DFT results

compound  space group  case  observed  method  remark  calculated E_gap [eV]
ZrTaSi₂  P4/mmm, No. 123  -  -  GGA-PBE  -  0.00
cubic zinc monosulfide  -  -  band gap 3.8 eV (cubic, single crystal)  GW (G0W0@PBE)  -  3.42
trilithium antimonide  Fm-3m, No. 225  -  band gap 1.25 eV (β)  PBE0  -  1.94
nitratine (nitrate of soda)  -  -  -  HSE06@PBE  -  5.22
aluminium antimonide  F-43m, No. 216  1 GPa  AlSb (zincblende, F-43m) at ambient pressure: band gap 1.58 eV (300 K)  GW (G0W0@PBE)  -  1.68
Nb4Si2CN  P-3m1  -  -  RPBE  -  0.00
Ga₂PAs  P3m1, No. 156  same cell size and shape as Al₂PAs  unstrained Ga2PAs (alloy, F-43m): band gap 2.0 eV (300 K)  HSE06@PBE  -  1.53
GaInN₂  R-3m, No. 166  same cell size and shape as ScInN₂  In0.5Ga0.5N (alloy, wurtzite, P63mc): band gap 1.75 eV (film, 295 K, optical absorption)  GGA-PBEsol  doubtful: the gap is so narrow that the bands may be crossed or inverted  0.05
NaZnAs  F-43m, No. 216  -  -  r²SCAN  -  0.36
cubic dimagnesium stannide  -  (001) in-plane biaxial strain of +3%, no out-of-plane cell relaxation  unstrained Mg2Sn (antifluorite, Fm-3m): band gap 0.21 eV (298 K)  WC+SOC  -  0.00
BeZnSeTe  P3m1, No. 156  -  -  GGA-PBEsol  -  1.31
RbI  Fm-3m  on the lattice of KI  unstrained RbI (rocksalt, Fm-3m): band gap 6.1 eV  GGA-PBEsol  -  4.04
B2NP  P-4m2  -  -  DFT-LDA  -  0.43
rock-salt hafnium(III) nitride  -  under biaxial strain of +2.4% in the (110) plane  unstrained HfN (Fm-3m): band gap 0 eV (a metal, no gap)  r²SCAN  -  0.00
rock-salt NaCl  -  -  band gap 8.6 eV (NaCl structure)  PW91  -  5.09
alpha-GeTe  R3m  +0.8% biaxial strain in the (0001) plane  unstrained GeTe (distorted rock salt, R3m): band gap 0.6 eV  GGA-PBE  -  0.56
cubic cadmium(II) telluride  -  under biaxial strain of +3% in the (001) plane  unstrained CdTe (cubic, F-43m): band gap 1.45 eV  GGA-PBEsol  -  0.45
B2 TiOs  -  -  band gap 0 eV (B2, a metal, no gap)  TPSS  -  0.00
rubidium azide  R-3m, No. 166  -  -  rVV10  -  3.60
Ti₂VCN₂  I4/mmm, No. 139  -  -  GGA-PBE  -  0.00
TiW₂Al  P4/mmm, No. 123  -  -  GGA-PBE  -  0.00
InB₃N₄  P-43m, No. 215  under biaxial strain of -0.75% in the (001) plane  -  HSE06@PBE  -  4.64
BaSrTe₂  P4/mmm, No. 123  -  -  HSE06@PBE  -  2.22
BaAlGeH  P3m1, No. 156  under biaxial strain of -1% in the (0001) plane  -  GGA-PBEsol  -  0.71